First-principles data

| Compound | Symmetry | System | experimental value | Functional | Remark | Calculated min. direct gap [eV] |
|---|---|---|---|---|---|---|
| antifluorite Li2S | Fm-3m | - | - | LDA (VWN) | - | 4.095 |
| monoclinic InGaO3 | - | - | band gap = 3.3 eV (β-Ga2O3 type, approximate) | PBE+D3(BJ) | - | 1.636 |
| monoclinic LaLuO3 (lanthanum lutetium oxide) | P21/m, No. 11 | (010) slab, 7.5 Å thick film | bulk LaLuO3 (perovskite, Pnma): optical gap = 5.6 eV | HSE06@PBE | - | 4.749 |
| (010) monoclinic KO3Cl surface | - | 5.6 Å thick film | bulk KO3Cl (P21/m): band gap = 8.0 eV (reflection and photoemission yield spectra) | DFT (PBEsol) | - | 5.647 |
| monoclinic CdSnO3 (cadmium metastannate) | C2/m, No. 12 | (100) slab, 5.8 Å thick film | bulk CdSnO3 (Pnma): band gap = 3.0 eV (powder) | HSE06@PBE | - | 2.289 |
| rhombohedral ordered AlTe0.5Se0.5 | R3m, No. 160 | atomically thin sheet, 2-layer-thick film | - | HSE06@PBE | - | 2.529 |
| monoclinic SbBr3 (antimony tribromide) | C2/m, No. 12 | atomically thin sheet, 1-layer | - | DFT-LDA | - | 2.556 |
| (11-20) rhombohedral InAlPAs surface | R3m, No. 160 | 6.2 Å thick film | - | RPBE+D3 | - | 0.578 |
| fergusonite YNbO4 | C2/c | - | band gap = 4.1 eV (powder, absorption edge and luminescence excitation) | DFT (PBE) | - | 3.769 |
| (11-20) ilmenite-type zinc metagermanate surface | - | 5.0 Å thick film | - | r2SCAN meta-GGA | - | 2.655 |
| tetragonal CdCl2 (cadmium chloride) | P-4m2, No. 115 | atomically thin sheet, 5-layer-thick film | bulk CdCl2 (R-3m): band gap = 6.4 eV (single crystal, near-normal-incidence reflectance) | PBE0@PBE | doubtful: the cell may not be fully relaxed | 5.212 |
| (010) monoclinic SrCaCd4Sb4 surface | C2/m, No. 12 | 7.0 Å thick film | - | DFT (PBEsol) | - | 0.378 |
| (11-20) rhombohedral CdHgSSe surface | R3m, No. 160 | 8.6 Å thick film | - | HSE06+D3(BJ) | - | 1.886 |
| anatase HfO2 | I41/amd | (110) surface, 5.6 Å film | bulk HfO2 (phase not stated): smallest direct gap = 5.9 eV | BLYP | - | 4.002 |
| zinc-blende Si0.5Ge0.5 | - | - | - | PBE+rVV10L | - | 1.284 |
| MgSiO3 | R3c | (11-20) surface, 4.9 Å film | bulk MgSiO3 (enstatite, Pbca): band gap = 8.8 eV (300 K, normal-incidence specular reflectance) | DFT (PBEsol) | - | 3.074 |
| (11-20) trigonal ordered Sc0.5Al0.5N surface | P3m1, No. 156 | 6.7 Å thick film | - | DFT (PBEsol) | - | 2.241 |
| rhombohedral Ga3P3H2 | R3m, No. 160 | - | - | DFT-LDA | - | 1.321 |
| rhombohedral LaAlH6 | R-3m, No. 166 | - | - | r2SCAN meta-GGA | - | 3.544 |
| monoclinic InGa2AlS6 | Cm, No. 8 | - | - | PBE+D3(BJ) | - | 1.192 |
| (101) tetragonal MgTaNbO6 surface | P-421m, No. 113 | 8.4 Å thick film | - | HSE06 hybrid DFT | - | 4.278 |
| monoclinic ordered Sb2Se1.5Te1.5 | C2/m, No. 12 | atomically thin sheet, 1-layer | - | rev-vdW-DF2 | - | 0.930 |
| (11-20) rhombohedral ordered Ge0.75Si0.25 surface | R3m, No. 160 | 8.0 Å layer with hydrogen surface passivation | - | HSE06@PBE | - | 1.789 |
| ZrO2 (zirconium dioxide) | - | (100)-oriented slab, ~8 Å thick, outermost O replaced by S | - | DFT (PBEsol) | - | 1.821 |
| trigonal ordered GaTe0.5Se0.5 | P3m1, No. 156 | atomically thin sheet, 2-layer-thick film | GaTe0.5Se0.5 (alloy, monoclinic, C2/m): band gap = 1.8 eV (nanostructure, photoluminescence) | DFT-LDA | - | 0.956 |
| (010) monoclinic ordered LiCl0.75Br0.25 surface | C2/m, No. 12 | 3.6 Å thick film | - | DFT (PBEsol) | - | 4.997 |
| (110) cubic CsRbGeF6 surface | F-43m, No. 216 | 9.5 Å thick film | - | DFT (PBE) | - | 5.836 |
| clausthalite (lead selenide) | - | (001) slab, 12.2 Å thick film | bulk PbSe (rocksalt, Fm-3m): smallest direct gap = 0.29 eV (300 K, direct) | PW91 | - | 1.000 |
| ZrTiN2Cl2 | Pmm2 | - | - | GLLB-SC | - | 2.180 |
| (100) orthorhombic ordered Cd0.8Zn0.2Te surface | Imm2, No. 44 | 9.2 Å thick film | Cd0.8Zn0.2Te (alloy, F-43m): optical gap = 1.57 eV (300 K, transmission cut-on energy, optical transmission) | GLLB-SC | - | 2.480 |
| (010) orthorhombic ordered ZnS0.5Se0.5 surface | Pmc21, No. 26 | 13.4 Å thick film | - | GLLB-SC | - | 3.103 |
| (100) orthorhombic ordered Mg0.5Zn0.5F2 surface | Cmmm, No. 65 | 13.4 Å thick film | - | PBE0@PBE | - | 7.510 |